At the r2SCAN-L level, Zr6WPt (I4/mmm) shows a volume of 20.9 Å³/atom.
According to DFT (r2SCAN), Ga1 In1 Se3 (Cc) has a volume of 27.7 Å³/atom.
According to DFT (PBEsol), Ta5 Ti2 W1 (C2) has a volume of 17.0 Å³/atom.
According to DFT (r2SCAN), Mo1 O2 Y2 (I4/mmm) (remark: not the ground state) has a volume of 18.9 Å³/atom.
According to DFT (PBEsol), Ti4ZnInN2 (P-6m2) has a volume of 13.4 Å³/atom.
At the r2SCAN+rVV10 level, Pt1 Ta5 (Cmmm) shows a volume of 17.2 Å³/atom.
At the r2SCAN0 level, anatase HfO2 (at 3 GPa) shows a volume of 13.4 Å³/atom. As measured, HfO2 (P21/c) at ambient pressure has a volume of 11.53 Å³/atom (diffraction).
According to DFT (PBEsol), wurtzite ZnSe (P63mc) has a volume of 22.4 Å³/atom. In experiments on it, the volume is 22.39 Å³/atom (diffraction).
According to r2SCAN+rVV10, Hf1 S2 Se2 V1 (C2/m) has a volume of 21.4 Å³/atom.
At the r2SCAN+D4 level, Ag1 K1 O2 (C2/c) (+1% biaxial strain in the (001) plane) shows a volume of 19.6 Å³/atom.
At the DFT (r2SCAN) level, LaAg2HgSi (I4mm) shows a volume of 22.0 Å³/atom.
According to DFT (PBEsol), Au1 Ir2 Zn4 (Cmmm) has a volume of 15.1 Å³/atom.
According to r2SCAN+SOC, HfGa2Al (I4/mmm) has a volume of 16.7 Å³/atom.
According to DFT-LDA, rock-salt GaN (Fm-3m) has a volume of 9.3 Å³/atom. Measurements on GaN (P63mc) find a volume of 11.52 Å³/atom (diffraction).
At the DFT (r2SCAN) level, Ni1 Pt1 Ru2 (P4mm) shows a volume of 13.3 Å³/atom.
At the DFT (PBEsol) level, H4 O1 Y2 (R-3m) shows a volume of 9.4 Å³/atom.
At the DFT-LDA level, Ag1 H1 S1 (Aem2) (+1.5% biaxial strain in the (100) plane) (remark: doubtful: it relaxed to a cell whose proportions differ from the given one's by over 8%) shows a volume of 16.7 Å³/atom.
According to hybrid DFT (HSE06), B19 WIr (Pmma) (-1.5% biaxial strain in the (010) plane) has a volume of 14.4 Å³/atom. As measured, unstrained WIr (Pmma) has a volume of 14.78 Å³/atom (diffraction).
According to optB88-vdW, Cd1 Cs1 O4 Rb1 Zr1 (I-4) has a volume of 21.3 Å³/atom.
At the hybrid DFT (HSE06) level, Ba2CuO3 (Immm) (+0.75% biaxial strain in the (001) plane) shows a volume of 17.1 Å³/atom.
According to OFR2, WAs2 (C2/m) (+3% uniaxial strain along [010]) has a volume of 17.1 Å³/atom.
At the vdW-DF level, Al1 Ga2 La3 Y3 Zn3 (Imm2) shows a volume of 26.2 Å³/atom.
At the DFT (r2SCAN) level, Ge1 Ti2 Zn1 (I4/mmm) shows a volume of 15.2 Å³/atom.
At the DFT (PBEsol) level, Li1 Pd1 Si1 Y1 (F-43m) shows a volume of 16.2 Å³/atom.